Calculated properties

VPd7 in I4/mmm, +1% uniaxial strain along [110]
functional: DFT-PBEsol
lowest Γ-point phonon frequency excluding acoustic modes (imaginary reported as negative): 106.1 cm⁻¹

BaPdAgSnGe in Imm2, #44
functional: optB86b-vdW
density of states within about 0.2 eV of the Fermi energy: 0.544 states/eV per atom

Pb₄MgS₅ in R-3m, #166
functional: DFT-r2SCAN
lowest Γ-point phonon frequency excluding acoustic modes (imaginary reported as negative): 31.98 cm⁻¹

Ta₂W₃Ru₄ in P-3m1, #164
functional: AM05
calculated energy gap: 0.00 eV

potassium tricyanomethide (KC₄N₃) in P-1, #2
functional: HSE06+BSE
exciton binding energy (lowest direct state): 3.212 eV
lowest optically allowed excitonic transition energy: 3.846 eV

Co₈RhPt in P4/m, #83
functional: GAM
mean atomic volume: 12.1 Å3/atom

ZnTaPt2 in Pmm2
functional: optB88-vdW
density of states within about 0.2 eV of the Fermi energy: 0.564 states/eV per atom
Fermi-surface average of v_F: 4.717 10⁵ m/s

Ni₃Sn in I4/mmm, #139
functional: SOGGA
mean atomic volume: 12.3 Å3/atom
lab value: Ni3Sn (Fm-3m): volume = 13.37 Å³/atom (diffraction)

IrRhZnGa in F-43m, #216, -3% (110) biaxial strain
functional: DFT-PBEsol
mean atomic volume: 12.9 Å3/atom

Li₂Mg₂SbAs in P4mm, #99
functional: DFT-PBEsol
remark: without LO-TO splitting
highest Γ-point phonon frequency: 348 cm⁻¹

CoCu8 in I4/mmm
functional: DFT-PBEsol
E_f: 0.08 eV per atom

AsOF in Pna2₁, #33
functional: HSE06+D3(BJ)
remark: without LO-TO splitting
highest Γ-point phonon frequency: 834 cm⁻¹

BiGaO₃ in Cm, #8, at p = 6 GPa
functional: DFT-PBEsol
calculated direct band gap: 2.650 eV

PbAs₂Te₄ in R-3m, #166
functional: DFT (LDA)
mean atomic volume: 28.1 Å3/atom

InSnTe₃ in P-31m, #162
functional: HSE06+D3(BJ)
calculated direct band gap: 0.880 eV
arithmetic mean of the Voigt and Reuss shear moduli: 14.36 GPa
VRH Young's modulus: 37.62 GPa
C11: 78.14 GPa
C12: 28.09 GPa
C13: 15.71 GPa

Cd₂Pb₂STe₃ in P3m1, #156, in the Cd₂Hg₂STe₃ lattice
functional: revM11
calculated energy gap: 4.87 eV